Computed values

FePdAl2 (P4/mmm, no. 123) was studied in GGA-PBEsol, where its V/N equals 12.6 A^3/atom.
Within r²SCAN, Mg3ZnSe4 (Amm2) (+1% biaxial strain in the (010) plane) is found to have an E_strained − E_unstrained of 1.304 meV/atom and a direction-averaged in-plane stress σ_ip (positive for tension) of 0.783 GPa.
Within r2SCAN+SOC, Li3Ag2HgAt6 (P31m, no. 157) is found to have a calculated band gap of 0.00 eV.
SnSi2CGe2 (P3m1, no. 156) was studied in r²SCAN, where its cell parameter a equals 3.799 Å, its unit cell dimension c equals 9.341 Å, its density equals 4.723 g/cm³, its mean distance to the closest neighbouring atom equals 2.191 Å and its average nearest-neighbor distance around Sn (CN = 3) equals 2.303 Å.
KLiSnS2 (C2/m, no. 12) (at 1 GPa) was studied in r²SCAN, where its lowest Γ-point phonon frequency excluding acoustic modes (imaginary reported as negative) equals 31.84 cm^-1.
Within MACE-MPA-0 (machine-learned potential), CuPbSb (P2_13, no. 198) is found to have a G_VRH of 6.97 GPa, a modulus of elasticity (Hill average) of 20.01 GPa, a stiffness matrix element C11 of 60.10 GPa, a stiffness matrix element C12 of 47.91 GPa, a stiffness matrix element C44 of 7.62 GPa and a Γ-point frequency of the computational cell's topmost phonon branch of 167.0 cm^-1.
Ag2HgGeS2Se2 (C2, no. 5) was studied in PBEsol+D3(BJ) (remark: doubtful: it includes the strain energy of another functional's geometry), where its formation energy from the elements equals -0.18 eV/atom.
Within r2SCAN-L, BaPtZnAl2 (I4mm, no. 107) is found to have a DOS within ~0.2 eV of E_F of 0.640 states/eV per atom.
Ag2Ge2Si2As5P (P1) was studied in optB86b-vdW (remark: doubtful: it includes the strain energy of another functional's geometry), where its alloy formation enthalpy from the Cm parent compounds AgGeSiP3 and AgGeSiAs3 equals 5.633 meV/atom.
NbPtIn (F-43m, no. 216) was studied in PET-OMat-S (machine-learned potential), where its lowest Γ-point phonon frequency excluding acoustic modes (imaginary reported as negative) equals 172.4 cm^-1.
Within CAM-B3LYP, Al2AsSb (R3m, no. 160) (+1% uniaxial strain along [11-20]) is found to have a calculated band gap of 3.72 eV.
Within HSE06+D3(BJ), NbOCl2Br (C2/m, no. 12) (at 2 GPa) is found to have a calculated smallest direct gap of 3.178 eV.
Within N12, Ba2SH2 (I4/mmm) is found to have a calculated smallest direct gap of 2.472 eV.
Within r²SCAN, marcasite-type RuN2 (at 9 GPa) is found to have a V/N of 8.7 A^3/atom.
Sr3PbSe4 (Pmmm, no. 47) was studied in GGA-PBEsol, where its directional harmonic mean hole mass ⟨1/m_h*⟩⁻¹ equals 0.394 mₑ, its G_VRH equals 27.89 GPa, its modulus of elasticity (Hill average) equals 69.94 GPa, its Hill-averaged Poisson ratio equals 0.254 and its longitudinal wave velocity of the polycrystalline aggregate equals 3.908 km s⁻¹.
Pd3InSnSe2 (R-3m) was studied in DFT-LDA, where its V/N equals 18.7 A^3/atom.
ScAgPtZn (F-43m, no. 216) was studied in GGA-PBEsol, where its compression modulus equals 135 GPa.
Mg4P6Sb12S (I-43m) was studied in MACE-MPA-0 (machine-learned potential), where its V/N equals 32.3 A^3/atom.
LuCoPO (P4/nmm, no. 129) (-0.75% biaxial strain in the (001) plane) was studied in r²SCAN, where its lowest Γ-point phonon frequency excluding acoustic modes (imaginary reported as negative) equals 67.30 cm^-1.
Within PET-OMat-S+D3(BJ) (machine-learned potential), PbSi4C5 (R3m, no. 160) is found to have a formation energy from the elements of 0.21 eV/atom.
LaC2 (I4/mmm, no. 139) (on the lattice of EuC2) was studied in SevenNet-0 (machine-learned potential), where its lowest Γ-point phonon frequency excluding acoustic modes (imaginary reported as negative) equals 180.9 cm^-1.
Within DD-r2SCANH, ZnAl2Se4 (I-42m, no. 121) is found to have a calculated band gap of 3.55 eV. As measured, ZnAl2Se4 (I-4) has a band gap of 3.52 eV (13 K, optical energy gap).
B3 BeSe was studied in WC, where its calculated band gap equals 2.48 eV. In the lab, it shows a band gap of 4.2 eV.
Within MACE-MPA-0 (machine-learned potential), Rh3Al (Pm-3m) is found to have a formation energy from the elements of -0.45 eV/atom.